First-principles data

With DFT-PBEsol, we obtain for 3C-SiC (+1% biaxial strain parallel to (110)) a bulk elastic modulus of 208 GPa. Experimentally, unstrained SiC (zinc-blende (B3, 3C), F-43m) has a bulk modulus of 221 GPa (powder, 300 K, in situ synchrotron XRD).

Calculations on 3R-AgGaO$_2$ with PET-OMAD-S (machine-learned potential) yield a bulk elastic modulus of 148 GPa. Experiment gives AgGaO2 (R-3m) a bulk modulus of 169 GPa (3-layer polytype, powder, synchrotron XRD to 9.7 GPa).

Calculations on NaCl-type CaS (-1.2% [001] uniaxial strain) with DFT-PBEsol yield a bulk elastic modulus of 64 GPa. As measured, CaS (oldhamite, Fm-3m) has a bulk modulus of 56.7 GPa (isothermal, high-pressure XRD).

Calculations on CaRu$_2$Ge$_2$ (space group I4/mmm, no. 139) with PET-OMAD-S (machine-learned potential) yield a bulk elastic modulus of 109 GPa.

With DFT (LDA), we obtain for Pb$_2$SnSe$_2$Te (space group I4/mmm, no. 139) a bulk elastic modulus of 55 GPa.

With PET-OMat-S (machine-learned potential), we obtain for rock-salt SnSb (space group Fm-3m) a bulk elastic modulus of 48 GPa.

Calculations on CdZn$_2$S$_2$Te (space group P3m1, no. 156) with DFT-PBEsol yield a bulk elastic modulus of 61 GPa.

Calculations on cubic RbMgF$_3$ with DFT-PBEsol yield a bulk elastic modulus of 74 GPa.

With DFT-PBEsol, we obtain for w-BN (+4.5% [1$\bar{1}$00]/[0001] shear strain) a bulk elastic modulus of 386 GPa. Measurements on unstrained BN (wurtzite, P63mc) find a bulk modulus of 400 GPa (300 K).

With DFT-PBEsol, we obtain for rock-salt CaTe (space group Fm-3m) (at 1.5 GPa) a bulk elastic modulus of 47 GPa. As measured, CaTe (Fm-3m) has a bulk modulus of 41.8 GPa (high-pressure X-ray diffraction).

With PET-OMAD-S (machine-learned potential), we obtain for Sr3CaO4 (space group Pm-3m) a bulk elastic modulus of 94 GPa.

With PET-OMAD-S (machine-learned potential), we obtain for Ge a bulk elastic modulus of 63 GPa. Measurements on it find a bulk modulus of 75 GPa (4-coordinated).

With DFT-PBEsol, we obtain for CaB6 (space group Pm-3m) a bulk elastic modulus of 153 GPa. As measured, CaB6 (Pm-3m) has a bulk modulus of 170 GPa (powder, synchrotron XRD in a diamond anvil cell at room temperature).

With DFT-PBEsol, we obtain for purple plague (AuAl2) (space group Fm-3m) a bulk elastic modulus of 116 GPa.

With PET-OMAD-S (machine-learned potential), we obtain for Pb$_2$MgS$_2$Se (space group P$\bar{3}$m1, no. 164) a bulk elastic modulus of 58 GPa.

Calculations on BeRh (space group Pm$\bar{3}$m, no. 221) with PET-OMAD-S (machine-learned potential) yield a bulk elastic modulus of 208 GPa.